Calculated properties

GGA-PBE predicts that Mo5 Nb1 W1 in No. 42 (-0.8% [001] uniaxial strain) has a N(E) within ~0.2 eV of E_F of 0.526 states/eV per atom.
GGA-PBEsol gives germanium monosulfide in No. 216 (remark: doubtful: it includes the strain energy of another functional's geometry) an energy relative to the Pnma phase of 381.1 meV/atom.
optB88-vdW gives Ge2 La1 Pd2 in No. 139 a theoretical band gap of 0.00 eV. In the lab, it shows a band gap of 0 eV (a metal, no gap).
revPBE+D3(BJ) predicts that theta-alumina (+2% (001) biaxial strain, out-of-plane dimension fixed) has a theoretical band gap of 4.48 eV. Experiment gives unstrained Al2O3 (θ, C2/m) a band gap of 7.4 eV.
LDA predicts that Li2 O6 Sb1 Ta1 in No. 146 (-1% (0001) biaxial strain) has a strain energy of 1.907 meV/atom and a half-trace of the in-plane stress tensor (compression negative) of -2.631 GPa.
GGA-PBE gives Al1 H6 Li1 Na2 in No. 225 an average electronic part of the relative permittivity of 3.638, a polarization-averaged long-wavelength refractive index of 1.907 and a double refraction (n_e − n_o) of 0.000.
GGA-PBEsol gives O5 Ti1 W1 in No. 107 a ΔH_f of -2.43 eV/atom.
GGA-PBE predicts that O4 Si1 Sn1 in No. 3 (-1% (001) biaxial strain) has a V/N of 15.3 Å^3/atom.